Compound	Space group	Case	Theory	Drude plasma frequency [eV]	experiment
hexagonal Be₃Ti₂N₄	P-6m2, no. 187	-	r2SCAN+rVV10, from the optical spectrum	2.89	-
orthorhombic ZrSiSb	Pnma, no. 62	-	r2SCAN, from the optical spectrum	3.45	-
trigonal InTe₂	P-3m1, no. 164	-	r2SCAN, from the optical spectrum	5.53	-
tetragonal Li₉Cu₅Si₅	I-4, no. 82	wavelength: 532, thickness: 10	PBEsol, from the optical spectrum	6.14	-
YGa	Cmcm	-	r2SCAN, from the optical spectrum	3.23	-
B33 ZrPt	-	wavelength: 633, thickness: 10	PBEsol, from the optical spectrum	3.85	-
hexagonal Ca₂PtCuP₂	P-6m2, no. 187	-	r2SCAN+rVV10, from the optical spectrum	4.10	-
cubic ReO₃	-	wavelength: 633, thickness: 10	r2SCAN, from the optical spectrum	5.88	plasma energy 5.5 eV (by Drude analysis of optical data, on a bulk sample)
hexagonal BaPtP	P-6m2, no. 187	-	r2SCAN, from the optical spectrum	4.62	-
hexagonal CsNb₉S₁₈	P-6m2, no. 187	wavelength: 555, thickness: 200	PBEsol, from the optical spectrum	1.50	-
hexagonal BaGe₃	P6₃/mmc, no. 194	wavelength: 633, thickness: 10	PBEsol, from the optical spectrum	5.63	-
trigonal Ta₂SiNS₄	P-3m1, no. 164	-	r2SCAN+rVV10, from the optical spectrum	3.27	-
cubic Pt₄Zn₃Ge₅	P-43m, no. 215	-	r2SCAN, from the optical spectrum	5.52	-
NaAcBi2Te	P4/nmm	-	r2SCAN, from the optical spectrum	5.50	-
cubic ScCu₄Sn	F-43m, no. 216	-	r2SCAN, from the optical spectrum	4.02	-
AlB2-type CaB₂	-	-	r2SCAN, from the optical spectrum	4.60	-
cubic Cu₄Zn₃Ga	Im-3m, no. 229	-	r2SCAN, from the optical spectrum	8.84	-
tetragonal Li₂AuBi₂	I4₁/amd, no. 141	-	r2SCAN+rVV10, from the optical spectrum	3.45	-
hexagonal SrPtB	P-6m2, no. 187	wavelength: 532, thickness: 10	PBEsol, from the optical spectrum	5.84	-
Ba2BrF2	P4/nmm	-	r2SCAN, from the optical spectrum	1.60	-
orthorhombic MgRhSi	Pnma, no. 62	-	r2SCAN, from the optical spectrum	4.41	-
NbNiP	Pnma	-	r2SCAN, from the optical spectrum	2.29	-
trigonal Na₈Ni₃Ga₄	P-3m1, no. 164	-	r2SCAN+rVV10, from the optical spectrum	4.13	-
orthorhombic BaMg₂IrH₈	Pmmm, no. 47	wavelength: 633, thickness: 10	r2SCAN, from the optical spectrum	3.29	-
cubic Ni₄Zn₃Ge	Im-3m, no. 229	-	r2SCAN, from the optical spectrum	5.53	-
trigonal AgHg₂NbF₆	P-31m, no. 162	-	r2SCAN, from the optical spectrum	4.22	-
cubic ZrPtGa	F-43m, no. 216	-	r2SCAN, from the optical spectrum	2.62	-
tetragonal Mg₂Ga	I4₁/amd, no. 141	-	r2SCAN, from the optical spectrum	6.48	-
tetragonal K₃SrNiGe	P4/nmm, no. 129	-	r2SCAN, from the optical spectrum	2.81	-
monoclinic Sr₂AcCu₃O₆	C2/m, no. 12	-	r2SCAN+rVV10, from the optical spectrum	3.69	-
hexagonal CaTaN₂	P6₃/mmc, no. 194	-	r2SCAN, from the optical spectrum	3.43	-
Lu2Pt	Pnma	-	r2SCAN+rVV10, from the optical spectrum	2.50	-